Crystal; Symmetry; System; Theory; Remark; Result; observed
Cr3W4CN6; P3m1; vanadium-on-W substitution (site 3 of 4), 25% V doping; WC; -; density of states within about 0.4 eV of the Fermi level 0.578 states/eV per atom; -
Sc2Te3; R-3c; (0001) surface, 9.9 Å film; HISS+SOC; -; calculated band gap 1.44 eV; -
L12 AuCu3(311) slab; Pm-3m; film thickness 5.6 Å; LDA; -; surface energy 2.30 J/m²; -
Ni2Ge3O8; C2/m; -; HSE03; -; largest spin moment on one atom 1.738 μB; -
Sr2CrNbO6; C2/m; F-on-O substitution (5-fold site), 1 out of 18; DD-RSH-CAM; not the ground state; "calculated widest gap near the Fermi level 4.056 eV; calculated gap between filled and empty levels 0.000 eV; net spin moment of the cell 8 μB; largest spin moment on one atom 2.584 μB"; undoped Sr2CrNbO6 (Fm-3m): band gap 2.36 eV (diffuse reflectance)
quaternary Heusler MnRhCoSn; F-43m; -; r2SCAN; -; volume 14.4 Å³ per atom; -
Sc2SiTe; R-3m; -; PET-MAD-S 1.6 (machine-learned potential); -; "elastic constant C44 56.60 GPa; Poisson's ratio (Hill average) 0.208; longitudinal speed of sound in a polycrystal 5.273 km/s; transverse speed of sound in a polycrystal 3.202 km/s; elastic Debye temperature 369.6 K"; -
MgAl6HfN8; C2/m; Ga-on-Al substitution (site 1 of 3), 1 out of 12; HSE06; doubtful: it includes the strain energy of another functional's geometry; substitution energy 2.65 eV; -
SrIn2Bi(100) slab; Pmmn; film thickness 9.7 Å; r2SCAN; -; density of states within about 0.2 eV of the Fermi level 0.314 states/eV per atom; -
ordered ZrIn0.5Al0.5; P4/mmm; -; PBEsol; -; bulk modulus 107 GPa; -
Ir5Rh3; Cmmm; Pt-on-Rh substitution (next to 10 Ir and 2 Rh), 1 out of 12; r2SCAN+SOC; doubtful: it includes the strain energy of another functional's geometry; substitution energy 0.34 eV; -
Rb2LiAlH6; Fm-3m; Ba-on-Rb substitution, 1 out of 8; LDA; -; substitution energy -0.30 eV; -